DFT results

We ran HSE06 hybrid DFT on BLiO2 (space group Cmc2_1) and found that its calculated Eg^dir is 9.06 eV, its ρ_calc is 3.00 g/cm³ and its formation energy ΔEcp relative to the most competing phases is 72 meV per atom. As measured, BLiO2 (P21/c) has an optical gap of 7.56 eV (vacuum-UV transmission cutoff). As measured, BLiO2 (phase not stated) has a density of 2.18 g/cm³ (298 K, monoclinic).

We ran HSE06 hybrid DFT on Cl13Na7Zn3 (space group P6_3) and found that its calculated Eg^dir is 5.66 eV.

When BaP2Zn2 (space group I4/mmm) is calculated with HSE06 hybrid DFT, the calculated Eg^dir is 0.93 eV.

When Al2MgO4 spinel (space group Fd-3m) is calculated with HSE06 hybrid DFT, the calculated Eg^dir is 7.22 eV, the ρ_calc is 3.59 g/cm³ and the formation energy ΔEcp relative to the most competing phases is -47 meV per atom. In the lab, it shows a density of 3.58 g/cm³ (293 K).

When Na2LiAuSe2 (space group Ibam) is calculated with HSE06 hybrid DFT, the calculated Eg^dir is 3.53 eV.

When Sb2O3 (space group Fd-3m) is calculated with HSE06 hybrid DFT, the calculated Eg^dir is 4.35 eV. Experimentally, Sb2O3 (orthorhombic, Pccn) has an optical gap of 3.3 eV.

We ran HSE06 hybrid DFT on As2CaW (space group P6_3/mmc) and found that its calculated Eg^dir is 1.03 eV.

When KNbSe2 (space group P63/mmc) is calculated with HSE06 hybrid DFT, the calculated Eg^dir is 1.38 eV.

We ran HSE06 hybrid DFT on In2MgP4Sn (space group I-4) and found that its calculated Eg^dir is 1.62 eV.

We ran HSE06 hybrid DFT on Hg2O12S3Zn2 (space group C2) and found that its calculated Eg^dir is 4.70 eV.

When F6Li2Si (space group P312) is calculated with HSE06 hybrid DFT, the calculated Eg^dir is 11.06 eV.

When As2LaLi3 (space group P-3m1) is calculated with r2SCAN+rVV10, the calculated Eg^dir is 1.17 eV.

When Cs3I9Sb2 (space group P-3m1) is calculated with HSE06 hybrid DFT, the calculated Eg^dir is 1.86 eV.

We ran HSE06 hybrid DFT on O6Rb2TiU (space group P4mm) and found that its calculated Eg^dir is 3.55 eV and its calculated band gap with SOC is 3.28 eV.

When BrCuSeZn (space group Pmmn) is calculated with HSE06+D3, the calculated Eg^dir is 1.33 eV, the ρ_calc is 5.46 g/cm³ and the formation energy ΔEcp relative to the most competing phases is 68 meV per atom.

When Li2HgSnSe4 (space group I-42m) is calculated with HSE06 hybrid DFT, the calculated Eg^dir is 1.77 eV, the ρ_calc is 5.14 g/cm³ and the formation energy ΔEcp relative to the most competing phases is -17 meV per atom. As measured, Li2HgSnSe4 (Pmn21) has a band gap of 1.93 eV (single crystal) and a density of 5.219 g/cm³ (single crystal, calculated from X-ray cell).

When SrCaHgSbAs (space group Cmc21) is calculated with r2SCAN meta-GGA, the calculated Eg^dir is 0.17 eV.

When AgRhS2 (space group P-31m) is calculated with HSE06 hybrid DFT, the calculated Eg^dir is 1.79 eV.

We ran HSE06 hybrid DFT on AgIP8 (space group Pc) and found that its calculated Eg^dir is 1.10 eV and its calculated band gap with SOC is 1.10 eV.

When CFO3RbSn (space group P3m1) is calculated with DFT (PBE), the calculated Eg^dir is 3.77 eV.

We ran HSE06 hybrid DFT on NaSnCl3 (space group R3c) and found that its calculated Eg^dir is 4.56 eV and its ρ_calc is 2.61 g/cm³.

When Ag2Br6Pt (space group P-3) is calculated with r2SCAN+rVV10, the calculated Eg^dir is 1.03 eV.

We ran r2SCAN+rVV10 on CaNRb (space group P4/nmm) and found that its calculated Eg^dir is 1.42 eV.

We ran HSE06 hybrid DFT on Lu2S2Te (space group Immm) and found that its calculated Eg^dir is 2.87 eV.

We ran HSE06 hybrid DFT on ClF5Pb2Sn (space group Cm) and found that its calculated Eg^dir is 4.28 eV.

When LiMgAs (space group Pnma) is calculated with HSE06+D3, the calculated Eg^dir is 1.42 eV, the ρ_calc is 3.69 g/cm³ and the formation energy ΔEcp relative to the most competing phases is 20 meV per atom.

We ran HSE06 hybrid DFT on HgO2P2Th2 (space group P4_2/nmc) and found that its calculated Eg^dir is 0.70 eV, its ρ_calc is 9.39 g/cm³ and its formation energy ΔEcp relative to the most competing phases is 64 meV per atom.

When Al2Cs2O5 (space group C2/m) is calculated with HSE06 hybrid DFT, the calculated Eg^dir is 5.45 eV.

When C2La2N4O (space group C2/c) is calculated with r2SCAN meta-GGA, the calculated Eg^dir is 3.88 eV.

We ran HSE06 hybrid DFT on B6CaHg2O12 (space group C2) and found that its calculated Eg^dir is 5.12 eV, its calculated band gap with SOC is 5.05 eV, its ρ_calc is 4.45 g/cm³ and its formation energy ΔEcp relative to the most competing phases is 39 meV per atom.

We ran HSE06 hybrid DFT on Al2Ba3N4 (space group Pnna) and found that its calculated Eg^dir is 2.70 eV.

We ran HSE06 hybrid DFT on Cd3O6Te (space group R3) and found that its calculated Eg^dir is 2.39 eV, its ρ_calc is 7.20 g/cm³ and its formation energy ΔEcp relative to the most competing phases is 31 meV per atom.